Computed values

* TiZrBa2O6 (P4mm, no. 99), +3% equibiaxial strain in (001), other strain components zero: PET-MAD-S 1.6 (machine-learned potential) energy relative to the unstrained cell 26.94 meV/atom, mean in-plane stress, positive in tension 9.595 GPa
* TiBiFe2O6 (R3): GGA-PBEsol volume 11.3 Å³ per atom
* α-Si3N4 (P31c), +1.5% biaxial strain in the (0001) plane: GGA-PBE volume 10.9 Å³ per atom [measured: unstrained Si3N4 (P31c): volume = 10.49 Å³/atom (diffraction)]
* zirconium orthosilicate (Cmmm, no. 65): SevenNet-l3i5 (machine-learned potential) volume 10.7 Å³ per atom [measured: ZrSiO4 (I41/amd): volume = 10.97 Å³/atom (diffraction)]
* GeSi3 (Cm), +1% uniaxial strain along [100]: GGA-PBEsol mean electron mass 0.27 electron masses
* MoVNb2Ta2N6 (P-6, no. 174), under uniaxial strain of +3% in the [0001] direction: r2SCAN+rVV10 theoretical band gap 0.00 eV
* 2H-MoTe2 (P63/mmc): r²SCAN theoretical band gap 0.85 eV [measured: band gap = 0.86 eV (2H, 300 K, near-infrared transmission in diamond anvil cell)]
* AlMgTi6C2 (P4/mmm, no. 123): GGA-PBEsol density of states within about 0.2 eV of the Fermi level 0.574 states/eV per atom
* layered perovskite cesium antimony bromide, +2% axial strain along [1-100] at fixed cross-section: HSE06 theoretical band gap 2.62 eV [measured: unstrained Cs3Sb2Br9 (layered vacancy-ordered perovskite, P-3m1): optical gap = 2.5 eV (powder, UV-vis reflectance)]
* Al2GaSb3 (Imm2, no. 44): GGA-PBE volume 30.2 Å³ per atom
* Al6PAs3Sb2 (Pmm2, no. 25): PBEsol+D3 energy of formation -0.33 eV per atom
* Sn3HfO8 (Cmmm, no. 65), under 4.5 GPa: HSE06@PBE theoretical band gap 2.62 eV
* InSc2YN4 (I-4m2, no. 119): GGA-PBE lattice constant a 4.679 Å, lattice constant c 9.338 Å, density 5.681 g/cm³, mean distance to the nearest neighbour 2.264 Å, shortest distance from N to its first shell of neighbours 2.221 Å, longest distance from N to its first shell of neighbours 2.447 Å
* CoNi2Pd (Cmmm): GGA-PBEsol density of states within about 0.2 eV of the Fermi level 1.419 states/eV per atom, mean Fermi velocity 2.365 10⁵ m/s, spin polarisation near the Fermi level -77.36 %, largest spin moment on one atom 1.949 μB
* NbZrHf2O8 (Amm2, no. 38), shear strain of +3% between the [001] and [010] directions: LDA (remark: doubtful) density of states within about 0.4 eV of the Fermi level 0.311 states/eV per atom
* Ti2S3Se (P3m1): MACE-MPA-0 (machine-learned potential) (remark: doubtful: it includes the strain energy of another functional's geometry) energy of formation -1.22 eV per atom
* CoPdO2 delafossite: GGA-PBEsol (remark: doubtful) density of states within about 0.2 eV of the Fermi level 0.164 states/eV per atom
* Zn2HgCd3S6 (Cm, no. 8), +2.4% axial strain along [100] at fixed cross-section: RPBE theoretical band gap 1.19 eV
* AlGa2B3N6 (P3m1, no. 156): PET-OMat-S (machine-learned potential) bulk modulus 235 GPa
* ordered Mg0.5Zn0.5Te (P3m1, no. 156), -1.2% biaxial strain parallel to (0001): HSE06@PBE theoretical smallest direct gap 2.329 eV
* stishovite (SiO2) (P42/mnm): PBE0 theoretical smallest direct gap 8.064 eV [measured: optical gap = 8.75 eV (single crystal, 290 K, optical absorption threshold)]
* ordered W0.5Mo0.5N (Pmma, no. 51), under uniaxial strain of +3% in the [010] direction: LDA density of states within about 0.2 eV of the Fermi level 0.421 states/eV per atom
* SnCaF2I2, isolated sheet: PET-MAD-S 1.6 (machine-learned potential) mean in-plane Young's modulus of the sheet 53.91 N/m
* zinc-blende zirconium monocarbide (F-43m, no. 216): HSE06 theoretical smallest direct gap 0.895 eV